## beta-HfMo2O8, Ta substitutional on Hf, site fraction 1/4
DFT-r2SCAN results
lattice parameter a: 11.45 angstrom
b: 7.817 angstrom
lattice parameter c: 7.416 angstrom
average distance from the impurity site to the 8 nearest atoms: 2.120 angstrom
volume change per atom: -1.162 %

## 1T-NbSe2, Sr substitutional on Nb, site fraction 1/9
r2SCAN+rVV10 results
lattice parameter a: 3.611 angstrom
lattice parameter c: 6.202 angstrom
average distance from the impurity site to the 6 nearest atoms: 2.875 angstrom
volume change per atom: 5.946 %

## triclinic ordered Mg0.5Hg0.5Se (P1, No. 1)
DFT-HSE06 results
lattice parameter a: 4.064 angstrom
b: 6.706 angstrom
lattice parameter c: 8.152 angstrom

## orthorhombic TiTa4NbC6 (Pmm2, No. 25), Hf substitutional on Ti, site fraction 1/4
DFT-r2SCAN results
lattice parameter a: 3.151 angstrom
b: 4.461 angstrom
lattice parameter c: 9.452 angstrom
average distance from the impurity site to the 6 nearest atoms: 2.256 angstrom
volume change per atom: 0.799 %

## monoclinic ordered In0.6Ga0.4As0.2Sb0.8 (Cm, No. 8)
DFT-r2SCAN results
lattice parameter a: 23.06 angstrom
b: 4.451 angstrom
lattice parameter c: 6.309 angstrom
volumetric mass density: 5.571 g/cm3
mean distance to the closest neighbouring atom: 2.642 angstrom
conventional unit-cell parameter β: 105.7 degrees

## rhombohedral RbK2LaI6 (R3, No. 146)
DFT-r2SCAN results
lattice parameter a: 8.797 angstrom
lattice parameter c: 23.08 angstrom

## monoclinic Mg2Ni3O8 (C2/m, No. 12), Pt substitutional on Ni (site 1 of 2), site fraction 1/6
DFT-HSE06 results
lattice parameter a: 9.960 angstrom
b: 5.568 angstrom
lattice parameter c: 4.865 angstrom
average distance from the impurity site to the 6 nearest atoms: 1.989 angstrom
volume change per atom: 3.406 %

## trigonal TaNbCAs (P-3m1, No. 164), Sn substitutional on As, site fraction 1/8
DFT-r2SCAN results
lattice parameter a: 3.336 angstrom
lattice parameter c: 12.01 angstrom
average distance from the impurity site to the 6 nearest atoms: 2.776 angstrom
volume change per atom: 1.287 %

## trigonal AuCu2Sn3 (P-3m1, No. 164)
DFT-r2SCAN results
lattice parameter a: 4.213 angstrom
lattice parameter c: 15.59 angstrom

## hexagonal Ti4AlN3 (P6_3/mmc, No. 194), Cd substitutional on Ti (3-fold site), 12.5% Cd doping
DFT-r2SCAN results
lattice parameter a: 2.991 angstrom
lattice parameter c: 24.35 angstrom
average distance from the impurity site to the 3 nearest atoms: 2.798 angstrom
volume change per atom: 4.768 %

## monoclinic Mg2C3 (C2/m, No. 12)
DFT-HSE06 results
lattice parameter a: 4.782 angstrom
b: 4.665 angstrom
lattice parameter c: 5.010 angstrom
volumetric mass density: 2.598 g/cm3
mean distance to the closest neighbouring atom: 1.684 angstrom
conventional unit-cell parameter β: 104.5 degrees
experiment: a = 4.831, b = 4.7 Å (synchrotron powder X-ray diffraction, on the paper's own axes), density = 2.58 g/cm³ (β, monoclinic)

## pseudobrookite MgTi2O5, Ta substitutional on Mg, site fraction 1/6
DFT-PBEsol results
lattice parameter a: 3.764 angstrom
b: 9.718 angstrom
lattice parameter c: 10.03 angstrom
average distance from the impurity site to the 6 nearest atoms: 1.993 angstrom
volume change per atom: 1.476 %

## monoclinic Y3Ag3Ga8 (C2/m, No. 12), La substitutional on Y (17-fold site), site fraction 1/6
DFT-r2SCAN results
lattice parameter a: 13.70 angstrom
b: 9.517 angstrom
lattice parameter c: 4.317 angstrom
average distance from the impurity site to the 17 nearest atoms: 3.298 angstrom
volume change per atom: 1.622 %

## rhombohedral Sb (R-3m, No. 166), substitutional Y atom, 1.85% Y doping
DFT-r2SCAN results
lattice parameter a: 4.341 angstrom
lattice parameter c: 11.58 angstrom
average distance from the impurity site to the 6 nearest atoms: 3.139 angstrom
volume change per atom: -0.297 %

## tetragonal Au8Ge (I4/mmm, No. 139)
DFT-r2SCAN results
lattice parameter a: 8.789 angstrom
lattice parameter c: 4.106 angstrom

## tetragonal SrRhPF (P4/nmm, No. 129), Ir substitutional on Rh, site fraction 1/8
DFT-r2SCAN results
lattice parameter a: 4.035 angstrom
lattice parameter c: 8.606 angstrom
average distance from the impurity site to the 4 nearest atoms: 2.348 angstrom
volume change per atom: -0.148 %

## monoclinic RbFeS2 (C2/m, No. 12), Cl substitutional on S (2-fold site), site fraction 1/20
DFT-PBEsol results
lattice parameter a: 8.494 angstrom
b: 11.44 angstrom
lattice parameter c: 5.158 angstrom
average distance from the impurity site to the 2 nearest atoms: 2.289 angstrom
volume change per atom: 0.725 %

## hP12-WB2 (P63/mmc), Y substituting for W, 25% Y
DFT-r2SCAN results
lattice parameter a: 3.043 angstrom
lattice parameter c: 14.79 angstrom
average distance from the impurity site to the 10 nearest atoms: 2.679 angstrom
volume change per atom: 8.196 %

## Na2Tl3Br5, (100)-oriented film, around 13 Å in thickness, indices relative to the ordered structure's axes
DFT-PBEsol results
lattice parameter a: 4.445 angstrom
b: 11.18 angstrom
mean distance to the closest neighbouring atom: 2.970 angstrom
thickness d from the bottommost to the topmost atom: 11.37 angstrom

## cubic CaScZn4 (F-43m, No. 216), Hg substitutional on Zn, site fraction 1/16
DFT-r2SCAN results
lattice parameter a: 7.586 angstrom
average distance from the impurity site to the 6 nearest atoms: 2.768 angstrom
volume change per atom: 1.836 %

## orthorhombic ordered CaSe0.25Te0.75 (Cmmm, No. 65), As substitutional on Se, site fraction 1/4
DFT-r2SCAN results
lattice parameter a: 8.823 angstrom
b: 12.56 angstrom
lattice parameter c: 4.458 angstrom
average distance from the impurity site to the 6 nearest atoms: 3.047 angstrom
volume change per atom: 0.057 %

## NbS2, P substitutional on S in a sheet, site fraction 1/24
DFT-r2SCAN results
lattice parameter a: 3.412 angstrom
thickness d from the bottommost to the topmost atom: 3.156 angstrom
average distance from the impurity site to the 3 nearest atoms: 2.462 angstrom
relative change in area per atom: 1.045 %

## tetragonal MgAl2O4 (I4_1/amd, No. 141), As substitutional on O, site fraction 1/16
DFT-r2SCAN results
lattice parameter a: 5.810 angstrom
lattice parameter c: 8.284 angstrom
average distance from the impurity site to the 4 nearest atoms: 2.385 angstrom
volume change per atom: 6.077 %

## MgGa2Te4 (I-42m)
DFT-HSE06 results
lattice parameter a: 5.984 angstrom
lattice parameter c: 12.65 angstrom
volumetric mass density: 4.943 g/cm3
mean distance to the closest neighbouring atom: 2.672 angstrom
minimum nearest-neighbour distance: 2.653 angstrom